Calculated properties

Mg3Zn2O5 [C2/m], (100) surface, 17.5 Å film by rigid-ion Morse (force field) → surface energy 2.77 J/m²
SiC(10-10) slab [P6_3/mmc], 4.9 Å thick by DFT-PBE (remark: doubtful: it includes the strain energy of another functional's geometry) → surface energy 2.60 J/m² [experiment: SiC (phase not stated): mean surface energy 2.8 J/m² (ceramic)]
K2NiAs2 [C2/c] by DFT-PBE → computed gap between filled and empty levels 0.082 eV
Fe3Ge [Pm-3m], (111) surface, 8.3 Å film by DFT (LDA) (remark: doubtful: it includes the strain energy of another functional's geometry) → surface energy 2.05 J/m²
ZnSe by DFT-PBE → computed band gap 1.17 eV [experiment: band gap 2.58 eV (298 K)]
Ga2AlPSb2 [P3m1], Ge_Sb (next to 1 Al and 3 Ga), 1/8 substitution by DFT (r2SCAN) → density of states within about 0.4 eV of the Fermi level 0.151 states/eV per atom
vacancy-ordered double perovskite Cs2SnCl6(110) slab, 14.6 Å thick by HSE06@PBE → electron affinity 4.13 eV
MoS2, ultrathin sheet by DFT-PBE → electron affinity 4.27 eV
6H-ZnS [P63mc] by Stillinger-Weber (force field) → volume 19.7 Å³ per atom [experiment: ZnS (4-layer polytype, P63mc): volume 19.81 Å³/atom (diffraction)]
TiSnSe4 [P-3m1], neutral Ti interstitial, 24-atom cell by DFT (LDA) → density of states within about 0.4 eV of the Fermi level 0.437 states/eV per atom
LiCl, (110)-oriented film, approx. thickness 7 Å, Na instead of the outermost Li by DFT-PBEsol → electron affinity 1.45 eV
V3Bi2 [R-3m] by WC → density of states within about 0.4 eV of the Fermi level 0.946 states/eV per atom
YLiSi(10-10) slab [P-62m], 12.0 Å thick by DFT-PBEsol → mean distance to the nearest neighbour 2.734 Å, distance between the film's outermost nuclei 10.81 Å, shortest distance between two atoms 2.629 Å
MgSiO3(001) slab [C2/m], 11.0 Å thick by DFT (LDA) → ionization potential 6.32 eV
TiAl2 [Cmmm], (010) surface, 12.1 Å film by DFT-PBE → work function 4.26 eV
MoPO5 [P4/n], Ge_P, 1/4 substitution by DFT-PBEsol → substitution energy 2.25 eV
BaSb2(010) slab [C2/m], 5.1 Å thick by DFT-PBEsol → work function 3.94 eV
Th2S3-type Ti2O3(001) slab, 8.2 Å thick by DFT-PBEsol → work function 3.84 eV [experiment: Ti2O3 (R-3c): work function 3.9 eV (single crystal, (10-12) face, UHV cleaved)]
NaLiS3 [Cmc2_1] by DFT-PBE (remark: doubtful) → mean electron effective mass 0.43 electron masses
rhombohedral CrCl3, ultrathin sheet, 1L nanosheet by DFT (LDA) → ionization potential 6.38 eV
FeSi-type ZrSb(001) slab, 11.2 Å thick by DFT-PBEsol → mean distance to the nearest neighbour 2.910 Å, distance between the film's outermost nuclei 9.863 Å, shortest distance between two atoms 2.860 Å
Ni4FeRu3 [R-3m] by SevenNet-l3i5 (machine-learned potential) → bulk modulus 228 GPa
Co2CuAl(001) slab [C2/c], 4.1 Å thick by DFT (r2SCAN) → net magnetic moment 0.87 μB per atom
TaNbCo4 [P-3m1], Zr substituting for Ta, 25% Zr by revPBE → density of states within about 0.4 eV of the Fermi level 1.448 states/eV per atom, spin polarisation near the Fermi level -11.30 %, net spin moment of the cell 8.64 μB, largest spin moment on one atom 0.935 μB
TaNbTe4 [P-6m2], V_Te^0 (next to 3 Ta), relative to the pure elements, supercell of 24 atoms by PET-OMAD-S (machine-learned potential) (remark: doubtful: it includes the strain energy of another functional's geometry) → formation energy 2.57 eV
Fe3Ni, (111)-oriented film, approx. thickness 8 Å, Pt instead of the outermost Fe by DFT-PBEsol → work function 5.37 eV
GaSb [I-4m2], Sb_Ga^0, 32-site supercell by DFT-PBE → density of states within about 0.4 eV of the Fermi level 0.443 states/eV per atom
GaAl2PAs2 [Cm], Cu_i^0, relative to the pure elements, supercell of 36 atoms by DFT-PBEsol → formation energy 1.77 eV
PbCdSnTe2Se [Cm] by PET-OMat-S (machine-learned potential) → formation energy -0.37 eV per atom
Cs2AgYCl6 [Fm-3m], Ce_Y, 1/4 substitution by DFT-PBE → net spin moment of the cell 1 μB, largest spin moment on one atom 1.109 μB
NbMo3S7Se [P3m1], S_Mo^0 (site 1 of 3), relative to the pure elements, supercell of 36 atoms by DFT-PBE (remark: doubtful: it includes the strain energy of another functional's geometry) → formation energy 6.40 eV
monoclinic NaOH(010) slab, 5.1 Å thick by HSE06@PBE → electron affinity 1.54 eV